Compound	Space group	System	Functional	Remark	Result	observed
PbCd2SeS2	Cm	-	TPSS	-	electron effective mass 0.52 electron masses	-
Mo8SiGe3	P422	-	r²SCAN	-	density of states within about 0.4 eV of the Fermi level 0.764 states/eV per atom	-
Y2Ag2Se3S	Cm	external pressure of 8 GPa	optB88-vdW	-	volume 22.1 Å³ per atom	-
ZnO	F-43m	+1.2% uniaxial strain along [001]	rSCAN	-	theoretical band gap 1.12 eV	unstrained ZnO (zinc blende, F-43m): band gap 3.27 eV
VWRhPt	Pmmm	+4.5% shear strain between [100] and [001]	HSEsol	-	density of states within about 0.2 eV of the Fermi level 0.381 states/eV per atom; mean Fermi velocity 7.454 10⁵ m/s; energy relative to the unstrained cell 17.33 meV/atom; shear stress 8.923 GPa	-
FeRh3Al2	P4/mmm	-	GGA-PBEsol	without LO-TO splitting	highest zone-center phonon 383 cm⁻¹	-
CsO2F2	C2/m	on the lattice of RbO2F2	PBEsol+D3(BJ)	-	theoretical band gap 0.00 eV	-
Ag5H4F	R-3m	-	PBEsol+D3(BJ)	doubtful: the gap is so narrow that the bands may be crossed or inverted	theoretical smallest direct gap 0.101 eV	-
vacancy-ordered double perovskite Cs2TeBr6	Fm-3m	-	HSE06@PBE	-	theoretical band gap 2.70 eV	optical gap 1.9 eV (powder, absorption edge)
La2YScO8	Cm	-	HSE	-	volume 13.5 Å³ per atom	-
Cs2HgPo2	C2/m	-	B1WC	-	theoretical band gap 1.56 eV	-
Na2MgZrSe4	P2/m	-	WC	-	hole mass (harmonic mean over directions) 0.407 m_e	-
InBiTe2	R3m	-	HSE	-	volume 35.2 Å³ per atom	-
VPd2Zn	P4/mmm	-	PET-OMAD-S (machine-learned potential)	-	bulk modulus 179 GPa	-
GaAl4As5	I-4m2	-	PBEsol+D3(BJ)	-	volume 22.7 Å³ per atom	-
CaAsO2Cl	P21/m	-	GGA-PBEsol	-	electron effective mass 0.76 electron masses	-